Within PET-OMat-S (machine-learned potential), SrCaNI in R3m is found to have a mean atomic volume of 25.3 Å^3/atom. In experiments on H4Pb2CuO4Cl2 (P4mm), the refractive index is 1.98 (diaboleite, single crystal). diaboleite (H4Pb2CuO4Cl2) was studied in evGW@r2SCAN, where its photon energy at which the absorption coefficient reaches 10 μm⁻¹ equals 8.264 eV, its optical reflectivity at a wavelength of 589 nm equals 6.676 %, its refractive index at 589 nm equals 1.697, its imaginary refractive index (589 nm) equals 0.000, its refractive index at 193 nm equals 1.874 and its imaginary refractive index (193 nm) equals 0.000. Within HSE, CaMgMn4O10 in Amm2 (remark: not the ground state) is found to have a total magnetic moment per atom of 0.75 μ_B/atom. Within r²SCAN, Mn3FeIr12 in Im-3m is found to have a density of states within about 0.4 eV of the Fermi energy of 0.921 states/eV per atom, a spin polarization around the Fermi energy of 52.74 % and a maximum local spin moment of 3.137 μ_B. Ba2CuH6 in I4/mmm was studied in r²SCAN, where its calculated E_gap equals 0.00 eV. SnGe2SiSe8 in P-4 was studied in LAK (remark: doubtful: it includes the strain energy of another functional's geometry), where its ΔH_f equals -0.35 eV atom⁻¹. RuMn2Al3 in P4/mmm was studied in SevenNet-l3i5 (machine-learned potential), where its bulk modulus B_0 equals 133 GPa. Within EAM (force field), TiTaFeCo in F-43m is found to have a mean atomic volume of 13.9 Å^3/atom. Ag2AuAl in P4/mmm was studied in HSE (remark: doubtful: it includes the strain energy of another functional's geometry), where its ΔH_f equals -0.06 eV atom⁻¹. Pt3FeNi4 in Pmm2 was studied in GGA-PBEsol, where its ΔH_f equals -0.06 eV atom⁻¹. NbMnRhAl in F-43m was studied in GGA-PBEsol (remark: without LO-TO splitting), where its maximum zone-center phonon frequency (no LO-TO splitting) equals 314 cm^-1. Within PET-MAD-S 1.6 (machine-learned potential), NbRu3O8 in C2/m (at 5 GPa) is found to have a mean atomic volume of 10.6 Å^3/atom. CuZnP2O7 in C2/m was studied in HSE (remark: not the ground state), where its calculated E_gap equals 3.35 eV. Within GGA-PBEsol, Li6UO6 in R-3m (+2% uniaxial strain along [1-100]) is found to have a frequency of the lowest Γ-point optical mode (negative values denote imaginary frequencies) of 29.33 cm^-1, a mean electronic dielectric constant ε_∞ of 3.208 and a direction-averaged n(0) of 1.791. InAl3NAs3 in P3m1 was studied in GFN1-xTB (tight binding), where its mean atomic volume equals 20.1 Å^3/atom. As measured, unstrained PbTe (Fm-3m) has a refractive index of 5.5 (infrared). Within WC, PbTe in P63/mmc (ε = +2% along [0001], all other strain components zero) is found to have a photon energy at which the absorption coefficient reaches 10 μm⁻¹ of 1.384 eV, an optical reflectivity at a wavelength of 589 nm of 62.56 %, a refractive index at 589 nm of 4.607, an imaginary refractive index (589 nm) of 4.217, a refractive index at 193 nm of 0.548 and an imaginary refractive index (193 nm) of 1.631. Ba2CoHgO4 in P2/m was studied in r²SCAN, where its mean atomic volume equals 23.4 Å^3/atom. Pb4MgSeTe4 in I4/mmm was studied in GGA-PBEsol (remark: without LO-TO splitting), where its maximum zone-center phonon frequency (no LO-TO splitting) equals 257 cm^-1. Within GGA-PBEsol, Ti8Cr in I4/mmm is found to have a mean atomic volume of 15.9 Å^3/atom. In experiments on Zn2GeO4 (R-3), the volume is 13.41 Å³/atom (diffraction). Zn2GeO4 in R-3 was studied in PET-OMAD-S+D3(BJ) (machine-learned potential), where its mean atomic volume equals 13.1 Å^3/atom. double perovskite Ba2LuRuO6 was studied in HSE, where its calculated E_gap equals 2.07 eV. Ge2H6O2S in Cmcm was studied in HSE06+D3, where its lattice parameter a equals 7.820 Å, its b-axis length equals 9.509 Å, its length of lattice vector c equals 8.537 Å, its ρ equals 2.253 g/cm3 and its average nearest-neighbour interatomic distance equals 1.499 Å. Ti2Rh in I4/mmm (at 7.5 GPa) was studied in PET-OMat-S (machine-learned potential), where its mean atomic volume equals 14.8 Å^3/atom. NbW3S7Se in P3m1 (+1.5% biaxial strain in the (0001) plane) was studied in r2SCAN+D3(BJ), where its mean atomic volume equals 19.0 Å^3/atom.